Simulation summary

Ge by PBE+SOC → V/N 24.7 Å³ per atom; vs observed: volume = 22.64 Å³/atom (298 K, diffraction)
Bi2V2O7 (Fd-3m, no. 227) by PBE+U → formation energy from the elements -2.10 eV per atom
ZnGeO3 (C2/c, no. 15) by GGA-PBE → V/N 12.5 Å³ per atom
SbGa2P3 (I-4m2) by SevenNet-0 (machine-learned potential) → formation energy from the elements -0.19 eV per atom
FeB (Pnma), -0.5% biaxial strain in the (001) plane by GGA-PBEsol → a-axis length 5.288 Å, b 2.926 Å, lattice constant c 3.974 Å, theoretical density 7.199 g/cc, average distance from each atom to its closest neighbor 1.949 Å, min. B–1NN distance 1.789 Å; vs observed: FeB (Pnma): a = 5.51, b = 2.95, c = 4.06 Å (powder, room-temperature XRD, on the paper's own axes); unstrained FeB (Pnma): density = 6.75 g/cm³
ScIn3N4 (Pm-3m, no. 221) by GGA-PBE → V/N 12.9 Å³ per atom
NaTaO3 (Pnma, no. 62) by HSE06@PBE → calculated electronic band gap 4.09 eV; vs observed: band gap = 4.1 eV (orthorhombic, direct)
SrNiGe2O6 (C2/c, no. 15) by PBE+U → V/N 12.9 Å³ per atom
SrSi2 (P4132), -4.5% biaxial strain in the (111) plane by PET-OMat-S (machine-learned potential) (remark: without LO-TO splitting) → highest-frequency Γ mode without LO–TO splitting 446 cm⁻¹
PbCdTe2 (R3m, no. 160) by optB88-vdW → calculated electronic band gap 0.64 eV
SnGeSi6O16 (C2, no. 5), biaxially strained by +2% in the (010) plane by GGA-PBEsol → electron band mass 0.84 mₑ
Pb7S5Te2 (C2/m), +0.75% uniaxial strain along [010] by GGA-PBEsol → a-axis length 14.16 Å, b 4.321 Å, lattice constant c 12.82 Å, theoretical density 7.948 g/cc, average distance from each atom to its closest neighbor 2.967 Å, min. S–1NN distance 2.915 Å
Fe2PtPd (Pmm2, no. 25), cell parameters taken from Fe2PtNi by GGA-PBEsol → density of states within about 0.4 eV of the Fermi energy 0.846 states/eV per atom, degree of spin polarisation around E_F -24.51 %, largest local spin magnetic moment μ_spin 2.883 Bohr magnetons
MgTb4Co (F-43m, no. 216) by GGA-PBE → formation energy from the elements -0.14 eV per atom
MnFePtNi (Pmmm, no. 47) by WC → magnetization M 1.75 μB per atom
Hf2SnSiO8 (I-4m2) by r²SCAN (remark: doubtful) → harmonic average of the effective mass of holes over crystal directions 3.663 mₑ
alpha-cristobalite SiO2, at 5 GPa by HSEsol → calculated electronic band gap 7.55 eV; vs observed: SiO2 (amorphous, fused silica) at ambient pressure: band gap = 9.0 eV (298 K)
Pd by GGA-PBE → C44 64.56 GPa, Poisson's ratio ν_H in the Hill approximation 0.382, longitudinal wave velocity of the polycrystalline aggregate 4.427 km/s, polycrystalline shear wave velocity 1.933 km/s, Debye characteristic temperature from elastic data 261.9 K; vs observed: C44 = 72 GPa (single crystal), Poisson's ratio = 0.39 (fcc), longitudinal speed of sound = 4.68 km/s, transverse speed of sound = 1932 m/s (polycrystal, 293 K), Debye temperature = 275 K
Zr2WMoS8 (P3m1, no. 156), uniaxial strain ∥ [1-100]: +0.75% by PBE+D3(BJ) → calculated electronic band gap 0.00 eV
Sb2S2Te (I4/mmm, no. 139) by PET-OMat-S (machine-learned potential) → formation energy from the elements 0.00 eV per atom
ScTaO4 (I-4m2, no. 119), uniaxial strain ∥ [100]: +3% by PET-OMat-S (machine-learned potential) → E(ε) − E(0) 10.51 meV/atom, uniaxial stress (+ tensile, − compressive) 8.325 GPa
ZnSiCl6 (P3, no. 143) by PBEsol+D3(BJ) (remark: doubtful: it includes the strain energy of another functional's geometry) → formation energy from the elements -1.09 eV per atom
Hg2Cd2S3Se (P3m1, no. 156) by SevenNet-l3i5 (machine-learned potential) → lowest zone-centre optic mode frequency (negative when imaginary) 22.69 cm⁻¹
Li2MgMn3O8 (R-3m) by PET-OMat-S (machine-learned potential) → V/N 10.3 Å³ per atom
Ge3SiO8 (C2), -0.8% biaxial strain in the (010) plane by GGA-PBE → maximum distance from Si to its first-shell neighbors 1.637 Å, lattice strain Δd/d_0 of the (010) planes 0.355 %
AlW3 (P2/m) by GGA-PBE → theoretical density 15.15 g/cc, average distance from each atom to its closest neighbor 2.700 Å, a-axis length 2.732 Å, b 4.444 Å, lattice constant c 5.333 Å, lattice parameter β (conventional cell) 101.6 °
Sn3ZnO4, atomically thin sheet, isotropic in-plane strain of +3% by GGA-PBEsol → harmonic average of the effective mass of holes over crystal directions 3.425 mₑ, E(ε) − E(0) 14.43 meV/atom, mean normal membrane stress (tension positive) 2.117 N/m
Fe3Co2Ni (P4/mmm, no. 123), biaxially strained by +3% in the (001) plane by GGA-PBE → density of states within about 0.2 eV of the Fermi energy 1.036 states/eV per atom, degree of spin polarisation around E_F -71.22 %, largest local spin magnetic moment μ_spin 2.767 Bohr magnetons, E(ε) − E(0) 9.084 meV/atom, average in-plane stress (σ_xx + σ_yy)/2 (tensile > 0) 4.395 GPa
Ta3Nb3C2N4 (Cm, no. 8), biaxially strained by +2% in the (001) plane by GGA-PBEsol → V/N 10.9 Å³ per atom
WGeSi (Cm, no. 8) by r²SCAN → a-axis length 12.23 Å, b 4.624 Å, lattice constant c 4.613 Å, theoretical density 11.06 g/cc, average distance from each atom to its closest neighbor 2.619 Å, lattice parameter β (conventional cell) 100.7 °
Na2Cu2SeTe (P4mm, no. 99) by r²SCAN → a-axis length 4.216 Å, lattice constant c 6.964 Å, theoretical density 5.093 g/cc, average distance from each atom to its closest neighbor 2.733 Å
ScInO3 (R-3c, no. 167) by r²SCAN → a-axis length 5.509 Å, lattice constant c 14.06 Å, theoretical density 5.601 g/cc, average distance from each atom to its closest neighbor 2.052 Å